Ga$_{2}$AlB$_{2}$P$_{5}$ (space group #8), (010) slab, t$_{film}$ = 5.3 Å by r²SCAN+D4 → ionization energy 5.58 eV
Ti$_{5}$Ge (space group #65), (010) slab, t$_{film}$ = 6.4 Å by hybrid DFT (HSE06) → calculated band gap 0.00 eV
CdHg3Te4 (space group Amm2) by DFT (PBEsol) → formation energy -0.15 eV/atom
CaMnIrO$_{4}$ (space group #10) by SevenNet-0 (machine-learned potential) → bulk modulus 85 GPa
TiPd$_{7}$Cu$_{4}$ (space group #164), (10$\bar{1}$0) slab, t$_{film}$ = 3.7 Å by DFT (LDA) → calculated band gap 0.00 eV
Rb2NaMnO4 (space group P21/m), Re substituting for Mn, 1 in 4 by DD-RSH-CAM → calculated widest gap near the Fermi level 3.635 eV, calculated gap between filled and empty levels 3.635 eV, net spin moment of the cell 6 μB, largest spin moment on one atom 2.341 μB
ordered Sc$_{0.25}$In$_{0.25}$Ga$_{0.5}$N (space group #12), neutral Ga antisite on the Sc site, 32 atoms per supercell by revPBE0 → calculated widest gap near the Fermi level 3.303 eV, calculated gap between filled and empty levels 3.303 eV
Ti$_{3}$CrRu$_{4}$ (space group #123), (110) slab, t$_{film}$ = 10.7 Å by DFT (PBEsol) (remark: doubtful) → density of states within about 0.2 eV of the Fermi level 0.901 states/eV per atom, spin polarisation near the Fermi level 5.63 %, largest spin moment on one atom 2.212 μB
Co$_{3}$Ag$_{2}$ (space group #156), substitutional Ni on the Co site (site 5 of 6), 16.7% Ni-doped by PBEsol+DMFT → largest lasting moment of a d shell in the paramagnet 1.610 μB, largest instantaneous moment of a d shell 1.861 μB
AgNCO (space group #11), substitutional As on the C site, 1/8 substitution by PBE0-1/3 (remark: doubtful) → calculated widest gap near the Fermi level 2.908 eV
AuCu3-type NpPd$_{3}$, neutral vacant Pd site, 32 atoms per supercell by DFT (PBEsol) → density of states within about 0.4 eV of the Fermi level 1.895 states/eV per atom, net spin moment of the cell 0.000 μB, largest spin moment on one atom 3.192 μB
Ca$_{3}$CdO$_{2}$S$_{2}$ (space group #25) by DFT (PBEsol) (remark: doubtful) → hole mass (harmonic mean over directions) 0.675 m_e
PdSn (space group Pnma) by r²SCAN+SOC (remark: doubtful: it includes the strain energy of another functional's geometry) → formation energy -0.50 eV/atom
MoPd$_{6}$Zn (space group #123), neutral Zn antisite on the Pd site (next to 4 Mo and 8 Pd), 32 atoms per supercell by DFT (PBEsol) → density of states within about 0.4 eV of the Fermi level 0.603 states/eV per atom
LaAu$_{2}$, thin (110)-oriented layer, around 8 angstroms thick, outermost gold swapped out for silver by DFT (PBEsol) → mean distance to the nearest neighbour 2.861 Å, height between the outermost atoms 7.012 Å, distance from a replaced site to the nearest atom of the rest of the film 2.768 Å
Sc$_{6}$In$_{2}$N (space group #225) by DFT (r2SCAN) → volume 20.3 Å³/atom
YPdZn (space group #189), (10$\bar{1}$0) slab, t$_{film}$ = 18.7 Å by DFT (PBEsol) → density of states within about 0.2 eV of the Fermi level 0.717 states/eV per atom
KFeAgF$_{6}$ (space group #5), neutral vacant F site (site 3 of 3), 27 atoms per supercell by hybrid DFT (HSE06) → mean outward shift of the defect site's first shell of neighbours 0.187 Å, largest shift of a host atom 0.759 Å
Sr2Pb4Te3Se3 (space group C2/m) by DFT (PBEsol) → mean electron effective mass 0.20 m_e
YIn2SnSe4 (space group P2/m), neutral Sn-on-In antisite (site 1 of 2), 32-atom cell by WC → density of states within about 0.4 eV of the Fermi level 0.276 states/eV per atom
KBiS$_{2}$ (potassium bismuth disulfide) (space group #164) by hybrid DFT (HSE06) → calculated smallest direct gap 2.458 eV; vs experiment: KBiS2 (alloy, Fm-3m): band gap 1.23 eV (diffuse reflectance)
K2VBr6 (space group Fm-3m), (111) surface, 11.7 Å film by r²SCAN+D3(BJ)-ATM (remark: doubtful: the run may have ended in a false, metastable or unconverged electronic or spin state) → density of states within about 0.2 eV of the Fermi level 0.528 states/eV per atom, spin polarisation near the Fermi level 99.80 %
Ra$_{2}$AuO$_{3}$, thin (001)-oriented layer, film thickness ~13 Å, plane indexed on the ordered lattice by DFT (r2SCAN) → calculated band gap 0.00 eV
F6 Na2 U1 (space group P321), neutral Na-site vacancy, simulation box of 27 atoms by DFT (PBEsol) → net spin moment of the cell 5 μB, largest spin moment on one atom 1.374 μB